First-principles data

With r²SCAN, we obtain for Sr2AgAl4Si3 (space group P-4m2) a volume of 20.8 Å³ per atom.
With r²SCAN, we obtain for ScPdCu (space group Cmcm) a volume of 16.3 Å³ per atom.
With r²SCAN, we obtain for LaRh2Al5 (space group Immm) a volume of 18.3 Å³ per atom.
Calculations on MnNi4Ga (space group C2/m) with r²SCAN yield a volume of 11.3 Å³ per atom.
With r²SCAN, we obtain for Zr3NiPt2Al3 (space group P-62m) a volume of 17.1 Å³ per atom.
Calculations on Y2Ti4Al3N3 (space group C2/c) with r²SCAN yield a volume of 14.8 Å³ per atom.
Calculations on K2MgZrMo4O16 (space group C2/m) with r²SCAN yield a volume of 17.3 Å³ per atom.
Calculations on KHoIn2I6 (space group R3) with r2SCAN+rVV10 yield a volume of 44.1 Å³ per atom.
With r²SCAN, we obtain for HfZrSbAs (space group P6_3mc) a volume of 22.0 Å³ per atom.
With r²SCAN, we obtain for In2Ga3P3S3 (space group Pmm2) a volume of 23.2 Å³ per atom.
Calculations on TaMo3 (space group Cmmm) with r²SCAN yield a volume of 16.1 Å³ per atom.
With r2SCAN+rVV10, we obtain for CsRb2Sb2Cl9 (space group P-3m1) a volume of 31.1 Å³ per atom.
With r²SCAN, we obtain for MgCoSn (space group P4/nmm) a volume of 18.5 Å³ per atom.
Calculations on NaMn(CN)3 (space group R-3) with r²SCAN yield a volume of 14.6 Å³ per atom. When it is measured, the volume is 15.21 Å³/atom (300 K, diffraction).
With r²SCAN, we obtain for LaAu2InGe (space group P4/nmm) a volume of 22.3 Å³ per atom.
Calculations on α-potassium octahydrotriborate with r²SCAN yield a volume of 9.8 Å³ per atom. Experimentally, it has a volume of 10.01 Å³/atom (221 K, diffraction).
Calculations on Fr2LiYbCl6 (space group Fm-3m) with r2SCAN+rVV10 yield a volume of 28.2 Å³ per atom.
With r²SCAN, we obtain for CuIn (space group P6/mmm) a volume of 18.4 Å³ per atom.
With r2SCAN+rVV10, we obtain for Rb2Zn2AsP (space group P-6m2) a volume of 26.7 Å³ per atom.
Calculations on LiCa2AuN2 (space group P4_2/mnm) with r²SCAN yield a volume of 16.1 Å³ per atom.
Calculations on Rb2MgPd2O6 (space group C2/m) with r²SCAN yield a volume of 14.4 Å³ per atom.
Calculations on tellurium (space group Pm-3m) with r2SCAN+rVV10 yield a volume of 31.9 Å³ per atom. As measured, Te (P3121) has a volume of 33.94 Å³/atom (diffraction).
With r²SCAN, we obtain for V2MnRu3 (space group P4/mmm) a volume of 13.6 Å³ per atom.
With r²SCAN, we obtain for Y4N3F (space group Cmmm) a volume of 14.7 Å³ per atom.
With r²SCAN, we obtain for Cu4MnSi2S7 (space group C2) a volume of 17.9 Å³ per atom.
Calculations on HfNbMnCo (space group F-43m) with r²SCAN yield a volume of 15.0 Å³ per atom.
Calculations on CuNi2F6 (space group P4_2/mnm) with r2SCAN+U yield a volume of 11.1 Å³ per atom.
With r2SCAN+rVV10, we obtain for Y4BBr6 (space group Pbam) a volume of 31.1 Å³ per atom. When Y4BBr6 (C2/c) is measured, the volume is 27.70 Å³/atom (diffraction).
Calculations on CrF5 (space group C2/c) with r2SCAN+U+rVV10 yield a volume of 11.9 Å³ per atom.
With r2SCAN+rVV10, we obtain for C30H28N6NiO4S2 (space group P-1) a volume of 9.5 Å³ per atom.
With r2SCAN+rVV10, we obtain for SrGeSe3 (space group C2/m) a volume of 27.5 Å³ per atom.
With r²SCAN, we obtain for TiCu2Zn3 (space group P63/mmc) a volume of 13.6 Å³ per atom.